Calculated properties

When ordered GaAs0.5P0.5 (Pmc21) (1/1 SL) is calculated with r2SCAN+rVV10, the volume is 21.2 Å³ per atom.

We ran MS-B86bl on trigonal BaSi2 (P-3m1) and found that its density of states within about 0.4 eV of the Fermi level is 0.293 states/eV per atom.

We ran r²SCAN on BaSbO3 (C2/m) and found that its calculated band gap is 0.91 eV. In experiments on BaSbO3 (breathing-distorted cubic perovskite, Fm-3m), the smallest direct gap is 2.54 eV (powder, 300 K, diffuse reflectance spectroscopy).

When ordered Mg0.5Zn0.25Cd0.25S0.25Se0.75 (Cm) (2/2 SL) is calculated with HSE, the energy of formation is -1.13 eV per atom.

When La2FeRuGe2 (P-4m2) (1 + 1 superlattice) is calculated with DFT-LDA, the density of states within about 0.4 eV of the Fermi level is 0.838 states/eV per atom.

We ran r2SCAN+rVV10 on ordered PtTe0.5Se0.5S (P3m1) (1/1 SL) and found that its density of states within about 0.4 eV of the Fermi level is 0.228 states/eV per atom.

We ran GGA-PBEsol on La2VWN4 (Pmma) (2 + 2 superlattice) and found that its energy of formation is -1.23 eV per atom.

We ran HSE12 on CaRhSi (P4/nmm) and found that its density of states within about 0.4 eV of the Fermi level is 0.331 states/eV per atom.

We ran r²SCAN on half-Heusler YbPtSb and found that its energy of formation is -1.11 eV per atom.

When Bi2TaVO8 (P2/c) (2 + 2 superlattice) is calculated with HSE, the mean distance from V to its 4 nearest neighbours is 1.707 Å and the mean distance from Ta to its 4 nearest neighbours is 1.846 Å.

We ran r²SCAN on Y2SeSF2 (P2/c) (2/2 SL) and found that its volume is 20.3 Å³ per atom.

When Sc2Hf4AsP (C2/m) (2 + 2 superlattice) is calculated with r²SCAN, the volume is 20.0 Å³ per atom.

When HfTaCr4 (F-43m) is calculated with r²SCAN, the volume is 14.1 Å³ per atom.

When BaAgS2 (Cmcm) is calculated with r2SCAN+rVV10, the volume is 26.0 Å³ per atom.

When Sr2La2LiCuS2Te4 (C2/m) (2/2 SL) is calculated with GGA-PBEsol, the mean electron mass is 0.49 electron masses.

When Cu5Au5Sn2 (P21) (2/2 SL) is calculated with SevenNet-0 (machine-learned potential), the shear modulus (Hill average) is 9.58 GPa, the Young's modulus (Hill average) is 27.94 GPa, the Poisson's ratio (Hill average) is 0.458, the longitudinal speed of sound in a polycrystal is 3.092 km/s, the transverse speed of sound in a polycrystal is 0.860 km/s and the elastic Debye temperature is 114.8 K.

When BaLiAs (Cmcm) is calculated with GGA-PBEsol, the hole mass (harmonic mean over directions) is 0.310 m_e.

We ran r²SCAN on MoAsP (Pmc21) (1/1 SL) and found that its density is 7.021 g/cm³, its mean distance to the nearest neighbour is 2.358 Å, its lattice constant a is 3.218 Å, its lattice constant b is 11.50 Å, its lattice constant c is 5.161 Å and its mean distance from As to its 4 nearest neighbours is 2.510 Å.

When Nb2Pd3Pt3 (Pmmn) (2/2 SL) is calculated with HSE, the density of states within about 0.4 eV of the Fermi level is 0.349 states/eV per atom.

When VCo3 (Pm-3m) is calculated with r²SCAN, the lattice constant a is 3.477 Å, the density is 8.996 g/cm³, the mean distance to the nearest neighbour is 2.459 Å and the mean distance from Co to its 12 nearest neighbours is 2.459 Å. In the lab, it shows a = 3.562 Å (polycrystal, X-ray diffraction).

We ran PET-OMat-S (machine-learned potential) on ordered Ba0.5Sr0.5Se0.25S0.25Te0.5 (Pm) (2/2 SL) and found that its bulk modulus is 34 GPa.

We ran r²SCAN on LaYN2 (P4/nmm) (2/2 SL) and found that its volume is 16.8 Å³ per atom.

We ran MACE-MPA-0 (machine-learned potential) on Zr6CN2 (P-31m) and found that its volume is 16.6 Å³ per atom.

When scheelite-type CaSeO4 is calculated with r²SCAN, the volume is 12.5 Å³ per atom.

When ordered Si0.5Ge0.5S2 (I-4) (1/1 SL) is calculated with r²SCAN, the density is 2.733 g/cm³, the mean distance to the nearest neighbour is 2.148 Å, the lattice constant a is 5.609 Å, the lattice constant c is 8.845 Å, the mean distance from Si to its 4 nearest neighbours is 2.131 Å and the mean distance from Ge to its 4 nearest neighbours is 2.232 Å.

We ran HSEsol on ordered Ta1.5Nb1.5Te (R32) (1/1 SL) and found that its calculated band gap is 0.00 eV.

When CrCu3 (Pm-3m) is calculated with r²SCAN (remark: not the ground state; doubtful), the volume is 12.6 Å³ per atom.

We ran rMS-RPBEl on ordered Ta0.5Nb0.5SeS (Cm) (1/1 SL) and found that its density of states within about 0.4 eV of the Fermi level is 0.490 states/eV per atom.

When MnPtSe2S2 (Cm) (1 + 1 superlattice) is calculated with PBEsol+DMFT, the largest lasting moment of a d shell in the paramagnet is 3.356 μB and the largest instantaneous moment of a d shell is 3.569 μB.

We ran GGA-PBEsol on HfFeZn2Ag2 (P-4m2) (2/2 SL) and found that its net moment is 0.28 μB per atom.

When Mn2FeNi (Cmmm) is calculated with PET-OMat-S (machine-learned potential), the volume is 10.7 Å³ per atom.

When CoAgPtNiAl4 (Pmmm) (1/1 SL) is calculated with PBEsol+DMFT, the largest lasting moment of a d shell in the paramagnet is 0.328 μB, the largest instantaneous moment of a d shell is 1.318 μB and the mass enhancement of the quasiparticles is 1.343.